Y2NiSn (space group P21/m, No. 11)
functional: DFT (r2SCAN)
elastic shear modulus: 35.4 GPa
Young's modulus: 91.6 GPa
transverse contraction ratio: 0.30
mass density: 6.11 g/cm3
bulk modulus under hydrostatic loading: 74.0 GPa
universal elastic anisotropy index: 1.5

ZnSi64 (space group P-43m, No. 215)
functional: DFT (r2SCAN)
elastic shear modulus: 58.6 GPa
Young's modulus: 146 GPa
transverse contraction ratio: 0.24
mass density: 2.38 g/cm3
bulk modulus under hydrostatic loading: 94.6 GPa
universal elastic anisotropy index: 0.24

Mg14ZrZn (space group P-6m2)
functional: DFT (r2SCAN)
elastic shear modulus: 22.7 GPa
Young's modulus: 58.3 GPa
transverse contraction ratio: 0.28
mass density: 2.36 g/cm3
bulk modulus under hydrostatic loading: 44.6 GPa
universal elastic anisotropy index: 0.46

Ti3MnCo2 (space group P4/mmm, No. 123)
functional: DFT (r2SCAN)
elastic shear modulus: 86.0 GPa
Young's modulus: 221 GPa
transverse contraction ratio: 0.28
mass density: 6.66 g/cm3
bulk modulus under hydrostatic loading: 169 GPa
universal elastic anisotropy index: 0.19

monazite-type CaSO4 (space group P21/c, No. 14)
functional: DFT (r2SCAN)
elastic shear modulus: 37.6 GPa
Young's modulus: 96.9 GPa
transverse contraction ratio: 0.29
mass density: 3.17 g/cm3
bulk modulus under hydrostatic loading: 75.3 GPa
universal elastic anisotropy index: 0.34
measured: CaSO4 (Cmcm): density 2.96 g/cm³ (anhydrous); CaSO4 (anhydrite, Cmcm): shear modulus 29.3 GPa (single crystal, 298 K, isotropic average), Young's modulus 87 GPa, Poisson's ratio 0.28 (isotropic polycrystalline average), bulk modulus 54 GPa

C8H14O8 (space group P-1)
functional: r²SCAN+rVV10
elastic shear modulus: 9.5 GPa
Young's modulus: 24.2 GPa
transverse contraction ratio: 0.27
mass density: 1.60 g/cm3
bulk modulus under hydrostatic loading: 17.2 GPa
universal elastic anisotropy index: 0.88

La2O (space group P4/mmm, No. 123)
functional: DFT (r2SCAN)
elastic shear modulus: 29.1 GPa
Young's modulus: 77.2 GPa
transverse contraction ratio: 0.33
mass density: 7.05 g/cm3
bulk modulus under hydrostatic loading: 73.7 GPa
universal elastic anisotropy index: 0.37

YAuZn3 (space group Cmcm, No. 63)
functional: DFT (r2SCAN)
elastic shear modulus: 16.7 GPa
Young's modulus: 47.4 GPa
transverse contraction ratio: 0.42
mass density: 8.63 g/cm3
bulk modulus under hydrostatic loading: 93.6 GPa
universal elastic anisotropy index: 12

CaYBi (space group I4/mmm)
functional: r²SCAN+rVV10
elastic shear modulus: 26.9 GPa
Young's modulus: 66.6 GPa
transverse contraction ratio: 0.24
mass density: 5.90 g/cm3
bulk modulus under hydrostatic loading: 41.9 GPa
universal elastic anisotropy index: 0.17

SrZrO3 (space group R-3, No. 148)
functional: DFT (r2SCAN)
elastic shear modulus: 52.2 GPa
Young's modulus: 137 GPa
transverse contraction ratio: 0.32
mass density: 5.03 g/cm3
bulk modulus under hydrostatic loading: 120 GPa
universal elastic anisotropy index: 0.71
measured: SrZrO3 (Pnma): Poisson's ratio 0.25, density 5.48 g/cm³, bulk modulus 157 GPa (powder, quoted from McKnight et al. and Knight and Bull); SrZrO3 (perovskite, Pnma): Young's modulus 169.5 GPa (ceramic, pressureless sintered, nanoindentation)

Sc3ZrSi8 (space group Pmm2, No. 25)
functional: DFT (r2SCAN)
elastic shear modulus: 81.2 GPa
Young's modulus: 192 GPa
transverse contraction ratio: 0.18
mass density: 3.71 g/cm3
bulk modulus under hydrostatic loading: 95.1 GPa
universal elastic anisotropy index: 0.89

GdZnGe (space group P63/mmc, No. 194)
functional: DFT (r2SCAN)
elastic shear modulus: 60.4 GPa
Young's modulus: 146 GPa
transverse contraction ratio: 0.21
mass density: 7.94 g/cm3
bulk modulus under hydrostatic loading: 80.7 GPa
universal elastic anisotropy index: 0.38

Th7Os3 (space group P63mc, No. 186)
functional: DFT (r2SCAN)
elastic shear modulus: 27.0 GPa
Young's modulus: 72.9 GPa
transverse contraction ratio: 0.35
mass density: 13.2 g/cm3
bulk modulus under hydrostatic loading: 80.6 GPa
universal elastic anisotropy index: 0.08

La2SnO2 (space group I4/mmm, No. 139)
functional: DFT (r2SCAN)
elastic shear modulus: 31.6 GPa
Young's modulus: 80.1 GPa
transverse contraction ratio: 0.27
mass density: 5.95 g/cm3
bulk modulus under hydrostatic loading: 56.2 GPa
universal elastic anisotropy index: 0.53

ordered Hf0.5Ti0.5Rh3 (space group P4/mmm, No. 123)
functional: DFT (r2SCAN)
elastic shear modulus: 129 GPa
Young's modulus: 329 GPa
transverse contraction ratio: 0.28
mass density: 12.1 g/cm3
bulk modulus under hydrostatic loading: 246 GPa
universal elastic anisotropy index: 0.54

SrAgAs (space group P63/mmc, No. 194)
functional: DFT (r2SCAN)
elastic shear modulus: 35.1 GPa
Young's modulus: 86.9 GPa
transverse contraction ratio: 0.24
mass density: 6.01 g/cm3
bulk modulus under hydrostatic loading: 52.0 GPa
universal elastic anisotropy index: 0.38

Eu2Cu6P5 (space group I4/mmm, No. 139)
functional: DFT (r2SCAN)
elastic shear modulus: 58.2 GPa
Young's modulus: 147 GPa
transverse contraction ratio: 0.27
mass density: 7.01 g/cm3
bulk modulus under hydrostatic loading: 106 GPa
universal elastic anisotropy index: 0.36

Pr4N2Se3 (space group C2/c, No. 15)
functional: DFT (r2SCAN)
elastic shear modulus: 33.7 GPa
Young's modulus: 86.8 GPa
transverse contraction ratio: 0.29
mass density: 6.16 g/cm3
bulk modulus under hydrostatic loading: 67.3 GPa
universal elastic anisotropy index: 0.50

Mn6RuPt (space group P4/mmm, No. 123)
functional: DFT (r2SCAN)
elastic shear modulus: 79.1 GPa
Young's modulus: 197 GPa
transverse contraction ratio: 0.24
mass density: 9.20 g/cm3
bulk modulus under hydrostatic loading: 127 GPa
universal elastic anisotropy index: 1.2

SrLaGa3 (space group Cmcm, No. 63)
functional: DFT (r2SCAN)
elastic shear modulus: 36.3 GPa
Young's modulus: 86.9 GPa
transverse contraction ratio: 0.20
mass density: 5.42 g/cm3
bulk modulus under hydrostatic loading: 46.7 GPa
universal elastic anisotropy index: 0.24

MnCo5 (space group Cmmm)
functional: DFT (r2SCAN)
elastic shear modulus: 109 GPa
Young's modulus: 273 GPa
transverse contraction ratio: 0.26
mass density: 8.53 g/cm3
bulk modulus under hydrostatic loading: 188 GPa
universal elastic anisotropy index: 0.89

PdAg6Au (space group P4/mmm, No. 123)
functional: DFT (r2SCAN)
elastic shear modulus: 37.0 GPa
Young's modulus: 101 GPa
transverse contraction ratio: 0.36
mass density: 11.6 g/cm3
bulk modulus under hydrostatic loading: 118 GPa
universal elastic anisotropy index: 1.1

InIrO4 (space group P21/c, No. 14)
functional: DFT (r2SCAN)
elastic shear modulus: 85.0 GPa
Young's modulus: 224 GPa
transverse contraction ratio: 0.32
mass density: 8.74 g/cm3
bulk modulus under hydrostatic loading: 199 GPa
universal elastic anisotropy index: 2.2

Zr2Rh3Cu (space group P-3m1, No. 164)
functional: DFT (r2SCAN)
elastic shear modulus: 29.4 GPa
Young's modulus: 83.8 GPa
transverse contraction ratio: 0.43
mass density: 9.68 g/cm3
bulk modulus under hydrostatic loading: 188 GPa
universal elastic anisotropy index: 16

ordered InAs0.75P0.25 (space group P-43m, No. 215)
functional: r²SCAN+rVV10
elastic shear modulus: 29.8 GPa
Young's modulus: 77.1 GPa
transverse contraction ratio: 0.29
mass density: 5.41 g/cm3
bulk modulus under hydrostatic loading: 62.6 GPa
universal elastic anisotropy index: 0.69

TiRhAl5 (space group P4/mmm, No. 123)
functional: DFT (r2SCAN)
elastic shear modulus: 73.1 GPa
Young's modulus: 183 GPa
transverse contraction ratio: 0.25
mass density: 4.24 g/cm3
bulk modulus under hydrostatic loading: 124 GPa
universal elastic anisotropy index: 0.13

YFeGe2O7 (space group C2/m, No. 12)
functional: r²SCAN+U
elastic shear modulus: 30.5 GPa
Young's modulus: 84.2 GPa
transverse contraction ratio: 0.38
mass density: 4.90 g/cm3
bulk modulus under hydrostatic loading: 107 GPa
universal elastic anisotropy index: 12

La2Rh9B6 (space group P6/mmm, No. 191)
functional: DFT (r2SCAN)
elastic shear modulus: 101 GPa
Young's modulus: 262 GPa
transverse contraction ratio: 0.29
mass density: 8.94 g/cm3
bulk modulus under hydrostatic loading: 210 GPa
universal elastic anisotropy index: 0.14

Pd9Zn2In (space group P4/mmm, No. 123)
functional: DFT (r2SCAN)
elastic shear modulus: 32.3 GPa
Young's modulus: 91.1 GPa
transverse contraction ratio: 0.41
mass density: 11.1 g/cm3
bulk modulus under hydrostatic loading: 167 GPa
universal elastic anisotropy index: 3.9

La2Cu4InGa3 (space group P-4m2, No. 115)
functional: DFT (r2SCAN)
elastic shear modulus: 37.3 GPa
Young's modulus: 98.2 GPa
transverse contraction ratio: 0.32
mass density: 7.44 g/cm3
bulk modulus under hydrostatic loading: 89.5 GPa
universal elastic anisotropy index: 0.32

Ti4CrCo3 (space group P4/mmm)
functional: DFT (r2SCAN)
elastic shear modulus: 88.5 GPa
Young's modulus: 222 GPa
transverse contraction ratio: 0.26
mass density: 6.43 g/cm3
bulk modulus under hydrostatic loading: 151 GPa
universal elastic anisotropy index: 0.02

Er2Fe3Si5 (space group P4/mnc, No. 128)
functional: DFT (r2SCAN)
elastic shear modulus: 109 GPa
Young's modulus: 260 GPa
transverse contraction ratio: 0.19
mass density: 7.45 g/cm3
bulk modulus under hydrostatic loading: 139 GPa
universal elastic anisotropy index: 0.13